First-principles data

Crystal & Space group & Method & Remark & Result & observed \\
\hline
YNiAl & P-62m & optB86b-vdW & - & lattice parameter a 6.912 angstrom; lattice parameter c 3.903 angstrom & a = 7.039 Å (single crystal, single-crystal X-ray diffraction) \\
EuOs4Sb12 & Im-3 & B3LYP & - & lattice parameter a 9.480 angstrom & a = 9.319 Å (filled skutterudite) \\
β-lead dioxide & - & r2SCANh & - & lattice parameter a 4.959 angstrom; lattice parameter c 3.382 angstrom & a = 4.941, c = 3.374 Å (plattnerite) \\
Na$_{2}$MoO$_{4}$ (sodium molybdate) & Fd$\bar{3}$m, no. 227 & AM05 & - & lattice parameter a 9.168 angstrom & a = 9.12 Å (spinel) \\
KY(TeO$_{3}$)$_{2}$ & Pnma, no. 62 & r2SCAN0 & - & lattice parameter a 13.595 angstrom; cell length b 5.978 angstrom; lattice parameter c 8.564 angstrom & a = 13.563, b = 5.991, c = 8.56 Å (298 K, diffraction, on the paper's own axes) \\
Zr$_{2}$Co & I4/mcm, no. 140 & hybrid DFT (HSE06) & - & lattice parameter a 6.346 angstrom; lattice parameter c 5.755 angstrom & a = 6.36, c = 5.514 Å (303 K, powder XRD) \\
BaH2 & Pnma & DFT (LDA) & - & lattice parameter a 6.525 angstrom; cell length b 4.077 angstrom; lattice parameter c 7.635 angstrom & a = 6.792, b = 4.168, c = 7.858 Å (diffraction, on the paper's own axes) \\
wurtzite BeO & P63mc & r2SCANh & - & lattice parameter a 2.684 angstrom; lattice parameter c 4.359 angstrom & a = 2.698, c = 4.379 Å (wurtzite) \\
Ba (barium) & Im$\bar{3}$m, no. 229 & r2SCAN+rVV10 & - & lattice parameter a 5.006 angstrom & a = 5.025 Å (cI2) \\
Gd5Si3 & P63/mcm & LAK & - & lattice parameter a 8.670 angstrom; lattice parameter c 6.459 angstrom & a = 8.51, c = 6.39 Å (Mn5Si3 type) \\
beta1-trinickel silicide & - & vdW-DF-cx & - & lattice parameter a 3.472 angstrom & a = 3.5 Å (L1_2) \\
Gd(NO$_{3}$)(OH)$_{2}$ & P2$_{1}$, no. 4 & B3LYP & - & lattice parameter a 6.490 angstrom; cell length b 3.771 angstrom; lattice parameter c 7.896 angstrom; β angle 95.87 deg & - \\
Ba$_{2}$BiInS$_{5}$ & Cmc2$_{1}$, no. 36 & DFT (r2SCAN) & - & lattice parameter a 4.187 angstrom; cell length b 18.470 angstrom; lattice parameter c 12.921 angstrom & a = 4.253, b = 18.252, c = 12.685 Å (293 K, diffraction, on the paper's own axes) \\
TlAgSe$_{2}$ & P$\bar{3}$1m, no. 162 & HSE06+D3 & - & lattice parameter a 10.027 angstrom; lattice parameter c 7.307 angstrom & a = 9.7, c = 8.25 Å (298 K) \\
α-VIr & - & optB88-vdW & - & lattice parameter a 5.814 angstrom; cell length b 6.752 angstrom; lattice parameter c 2.814 angstrom & a = 5.791, b = 6.756, c = 2.796 Å (diffraction, on the paper's own axes) \\
Na$_{2}$In$_{2}$SiS$_{6}$ & Cc, no. 9 & optB88-vdW & - & lattice parameter a 12.124 angstrom; cell length b 7.769 angstrom; lattice parameter c 12.327 angstrom; β angle 108.72 deg & - \\
Au$_{2}$HfAl & Fm$\bar{3}$m, no. 225 & vdW-DF2 & - & lattice parameter a 6.789 angstrom & a = 6.55 Å (Cu2AlMn type, from two-phase alloy of this nominal composition, X-ray powder diffraction) \\
TaCl3 & C2/m & r2SCANh & - & lattice parameter a 6.198 angstrom; cell length b 9.861 angstrom; lattice parameter c 6.630 angstrom; β angle 105.69 deg & - \\
LuRh$_{2}$ Laves phase & - & revPBE+D3 & - & lattice parameter a 7.368 angstrom & a = 7.412 Å (C15 Cu2Mg type) \\
Re2Al & I4/mmm & optB86b-vdW & - & lattice parameter a 2.985 angstrom; lattice parameter c 9.619 angstrom & a = 2.98, c = 9.58 Å (powder) \\
rock salt cobalt(II) oxide & - & revTPSS & - & lattice parameter a 4.226 angstrom & a = 4.26 Å (experimental column of Table I) \\
Cs$_{5}$P$_{5}$Se$_{12}$ & P$\bar{4}$, no. 81 & r2SCAN+rVV10 & - & lattice parameter a 13.877 angstrom; lattice parameter c 7.524 angstrom & a = 13.968, c = 7.546 Å (292 K, diffraction) \\
B19 TiPd & - & rVV10 & - & lattice parameter a 4.620 angstrom; cell length b 2.818 angstrom; lattice parameter c 4.912 angstrom & a = 4.55 Å (powder, X-ray diffraction, on the paper's own axes) \\
Sr2Nb2O7 & Cmc21 & r2SCAN+D3 & - & lattice parameter a 3.956 angstrom; cell length b 26.676 angstrom; lattice parameter c 5.713 angstrom & a = 3.933, b = 26.726, c = 5.683 Å (diffraction, on the paper's own axes) \\
zinc blende boron nitride & - & optB86b-vdW & - & lattice parameter a 3.622 angstrom & a = 3.615 Å (zinc blende, high-pressure form) \\
La$_{2}$ZrS$_{5}$ & Pnma, no. 62 & RPBE & - & lattice parameter a 11.806 angstrom; cell length b 8.235 angstrom; lattice parameter c 7.545 angstrom & a = 11.478, b = 8.201, c = 7.38 Å (100 K, diffraction, on the paper's own axes) \\
RhSi & P21/c & BEEF-vdW & - & lattice parameter a 4.623 angstrom; cell length b 4.616 angstrom; lattice parameter c 5.599 angstrom; β angle 115.62 deg & a = 4.588, b = 4.568, c = 5.535 Å (on the paper's own axes) \\
BaFe$_{2}$Se$_{3}$ & Pnma, no. 62 & optB88-vdW & - & lattice parameter a 11.745 angstrom; cell length b 5.383 angstrom; lattice parameter c 9.120 angstrom & a = 11.932, b = 5.437, c = 9.165 Å (300 K, neutron powder diffraction, on the paper's own axes) \\
spinel mercury chromium selenide & - & HSE06+D3 & D3 may have made this false & lattice parameter a 10.645 angstrom & a = 10.737 Å (cubic spinel, 300 K, X-ray diffraction) \\
Cs$_{4}$Ge(P$_{2}$Se$_{6}$)$_{2}$ & Pca2$_{1}$, no. 29 & PBE+D3 & - & lattice parameter a 14.385 angstrom; cell length b 7.497 angstrom; lattice parameter c 24.547 angstrom & a = 14.327, b = 7.62, c = 24.63 Å (293 K, diffraction, on the paper's own axes) \\
pyrite-type ruthenium diselenide & - & OFR2 & - & lattice parameter a 5.938 angstrom & a = 5.942 Å (powder, 300 K, synchrotron X-ray diffraction) \\
rock salt ytterbium monoselenide & - & optB86b-vdW & - & lattice parameter a 5.789 angstrom & a = 5.933 Å (B1) \\